Computed values

[r2SCAN+D3(BJ)] β-GaS: lowest zone-center optical phonon frequency (negative if imaginary) = 22.02 cm-1
[GGA-PBEsol] VMoN (space group P31m, No. 157), at the lattice parameters of TiMoN: density of states N(E) averaged over approximately E_F ± 0.2 eV = 0.834 states/eV per atom
[PBEsol+D3] SO2 (space group Pmc2_1, No. 26): average volume per atom = 13.4 Å³/atom; vs experiment: SO2 (Aea2): volume 18.45 Å³/atom (143 K, diffraction)
[HSE06] Cu3AuN (space group Pm-3m): average volume per atom = 12.1 Å³/atom
[LDA] InAl4Sb5 (space group I-4m2, No. 119): average volume per atom = 29.4 Å³/atom
[r²SCAN] MnO (space group P6_3mc, No. 186) (remark: not the ground state): calculated energy gap = 0.00 eV; vs experiment: MnO (Fm-3m): band gap 3.9 eV
[optPBE-vdW] MgZn2Ge3As6 (space group C2, No. 5): average volume per atom = 24.6 Å³/atom
[r2SCAN-L] BaAg2ZnSn (space group Imm2, No. 44): density of states N(E) averaged over approximately E_F ± 0.2 eV = 0.347 states/eV per atom
[GGA-PBEsol] MnHfF6 (space group Fm-3m, No. 225) (remark: without LO-TO splitting): highest Γ-point phonon frequency = 641 cm-1
[rVV10] CaMnCl6 (space group C2, No. 5): average volume per atom = 25.6 Å³/atom
[HSE06+D3] ZrAs2O6F2 (space group P-3m1): average volume per atom = 15.5 Å³/atom
[r²SCAN] MgZn6Se5Te2 (space group R3m): calculated energy gap = 0.80 eV